Compound & Symmetry & measured & Method & V/N [Å^3/atom] \\
\hline
In8Ge6BPO28 & Cm & - & r2SCAN meta-GGA & 12.4 \\
Al5LiSb5I & Pmn21 & - & r2SCAN+rVV10 & 29.6 \\
K-Ba-Pd compound KBaPd6 & P-6m2 & - & r2SCAN meta-GGA & 19.9 \\
Co-Ni compound Co3Ni & P63/mmc & - & r2SCAN meta-GGA & 10.6 \\
La2Pt & Pnma & - & r2SCAN meta-GGA & 30.8 \\
Zn2Bi2Sb4Te4Se3S4 & P-3m1 & - & r2SCAN+rVV10 & 27.6 \\
Ir-Sn compound IrSn2 & Fm-3m & volume 21.22 Å³/atom (diffraction) & r2SCAN meta-GGA & 21.5 \\
Zr8O2N & P-3m1 & - & r2SCAN meta-GGA & 18.6 \\